TaW<sub>2</sub>MoAs<sub>4</sub> (space group Pmm2, no. 25) was studied in r²SCAN, where its electron-phonon coupling parameter equals 0.328 and its mean free path of electrons at 300 K equals 6.081 nm.

TaV3CN (space group Imm2) (on the lattice of TaMo3CN) was studied in PBEsol (remark: doubtful), where its electron-phonon coupling parameter equals 0.912 and its mean free path of electrons at 300 K equals 1.063 nm.

Within r²SCAN, Nb2WMoC4 (space group Cm) is found to have an electron-phonon coupling parameter of 0.770 and a mean free path of electrons at 300 K of 2.752 nm.

Hf<sub>4</sub>C<sub>3</sub>N (space group Pm-3m, no. 221) was studied in r²SCAN, where its electron-phonon coupling parameter equals 0.335 and its mean free path of electrons at 300 K equals 12.59 nm.

Within r²SCAN, HfV<sub>3</sub>CN<sub>2</sub> (space group Imm2, no. 44) is found to have an electron-phonon coupling parameter of 0.937 and a mean free path of electrons at 300 K of 1.592 nm.

Al<sub>5</sub>Sn (space group Cmmm, no. 65) (cell parameters taken from Al<sub>5</sub>Ge) was studied in r²SCAN, where its electron-phonon coupling parameter equals 0.459 and its mean free path of electrons at 300 K equals 17.88 nm.

Within r²SCAN, SrCa3Cu (space group Pm-3m) (on the lattice of SrCa3Pt) is found to have an electron-phonon coupling parameter of 0.200 and a mean free path of electrons at 300 K of 12.44 nm.

Measurements on WP (Pnma) find an electron–phonon coupling constant of 0.453 (single crystal, by McMillan's formula, McMillan formula). Within PBEsol, MnP-type WP (space group Pnma) is found to have an electron-phonon coupling parameter of 0.432 and a mean free path of electrons at 300 K of 4.899 nm.

Within r²SCAN, LaTiC (space group Pmmn) (on the lattice of LaScC) is found to have an electron-phonon coupling parameter of 0.999 and a mean free path of electrons at 300 K of 1.736 nm.

Within r²SCAN, Ru<sub>3</sub>Rh<sub>2</sub>Al<sub>5</sub> (space group P2/m, no. 10) is found to have an electron-phonon coupling parameter of 0.276 and a mean free path of electrons at 300 K of 14.61 nm.

Within PBEsol, NiAl<sub>2</sub> (space group Fm-3m, no. 225) is found to have an electron-phonon coupling parameter of 0.302 and a mean free path of electrons at 300 K of 15.04 nm.

Experimentally, K (Im-3m) has an electron–phonon coupling constant of 0.11 (point-contact (transport-like) lambda, free-electron model, point-contact spectroscopy). Within r²SCAN, elemental potassium (space group Im-3m, no. 229) is found to have an electron-phonon coupling parameter of 0.109 and a mean free path of electrons at 300 K of 64.37 nm.

Y<sub>2</sub>Cu<sub>3</sub>In (space group Cm, no. 8) was studied in r²SCAN, where its electron-phonon coupling parameter equals 0.658 and its mean free path of electrons at 300 K equals 3.394 nm.

Within r²SCAN, Ta<sub>2</sub>WRu (space group Fm-3m, no. 225) (remark: doubtful: two programs disagree under PBEsol) is found to have an electron-phonon coupling parameter of 0.117.

TiMoN<sub>2</sub> (space group Amm2, no. 38) was studied in r²SCAN (remark: doubtful), where its electron-phonon coupling parameter equals 0.125 and its mean free path of electrons at 300 K equals 12.55 nm.

V<sub>2</sub>MoSi (space group Ama2, no. 40) was studied in PBEsol (remark: doubtful), where its electron-phonon coupling parameter equals 0.323 and its mean free path of electrons at 300 K equals 3.469 nm.

NbWSbP (space group Imm2) (on the lattice of NbWAsP) was studied in PBEsol, where its electron-phonon coupling parameter equals 0.330 and its mean free path of electrons at 300 K equals 8.709 nm.

Within PBEsol, CaZn<sub>2</sub>GaAl (space group Imm2, no. 44) (cell parameters taken from LaZn<sub>2</sub>GaAl) is found to have an electron-phonon coupling parameter of 0.376 and a mean free path of electrons at 300 K of 11.27 nm.

Within PBEsol, Sr<sub>2</sub>Ag<sub>3</sub>Al (space group Cm, no. 8) (cell parameters taken from Sr<sub>2</sub>Zn<sub>3</sub>Al) is found to have an electron-phonon coupling parameter of 0.319 and a mean free path of electrons at 300 K of 6.247 nm.

Ba<sub>2</sub>GaSn (space group Amm2, no. 38) was studied in r²SCAN (remark: doubtful), where its electron-phonon coupling parameter equals 0.847 and its mean free path of electrons at 300 K equals 1.717 nm.

Within r²SCAN, ZrRh<sub>2</sub>Zn (space group Fm-3m, no. 225) (cell parameters taken from TiRh<sub>2</sub>Zn) is found to have an electron-phonon coupling parameter of 0.098 and a mean free path of electrons at 300 K of 30.07 nm.

Within r²SCAN, Mg<sub>2</sub>PtCu (space group Fm-3m, no. 225) is found to have an electron-phonon coupling parameter of 0.298 and a mean free path of electrons at 300 K of 17.98 nm.

PtRuAl<sub>2</sub> (space group Fm-3m, no. 225) was studied in PBEsol, where its electron-phonon coupling parameter equals 0.131 and its mean free path of electrons at 300 K equals 55.68 nm.

ZrSe (space group P6<sub>3</sub>/mmc, no. 194) was studied in PBEsol (remark: doubtful), where its electron-phonon coupling parameter equals 0.406.

Within PBEsol, CuAl (space group Cmme, no. 67) is found to have an electron-phonon coupling parameter of 0.272 and a mean free path of electrons at 300 K of 15.34 nm.

Within PBEsol, B2 YIn is found to have an electron-phonon coupling parameter of 0.222 and a mean free path of electrons at 300 K of 9.302 nm.

Within r²SCAN, Ti2V2CN (space group Imm2) is found to have an electron-phonon coupling parameter of 0.313 and a mean free path of electrons at 300 K of 5.253 nm.

HfZrTi<sub>2</sub>N<sub>4</sub> (space group Pmm2, no. 25) was studied in r²SCAN, where its electron-phonon coupling parameter equals 0.401 and its mean free path of electrons at 300 K equals 7.545 nm.

W<sub>3</sub>Mo<sub>5</sub> (space group C2, no. 5) (cell parameters taken from Ta<sub>3</sub>Mo<sub>5</sub>) was studied in r²SCAN, where its electron-phonon coupling parameter equals 0.366 and its mean free path of electrons at 300 K equals 13.25 nm.

Within PBEsol, Ge<sub>3</sub>C (space group R3m, no. 160) ([11-20] axis strained uniaxially by -2.25%) is found to have an electron-phonon coupling parameter of 0.399 and a mean free path of electrons at 300 K of 6.719 nm.

TaWN<sub>2</sub> (space group Cmc2<sub>1</sub>, no. 36) was studied in PBEsol, where its electron-phonon coupling parameter equals 0.800 and its mean free path of electrons at 300 K equals 3.862 nm.

Measurements on Au (Fm-3m) find an electron–phonon coupling constant of 0.13 (femtosecond pump-probe reflectivity). Within r²SCAN, gold is found to have an electron-phonon coupling parameter of 0.211 and a mean free path of electrons at 300 K of 30.58 nm.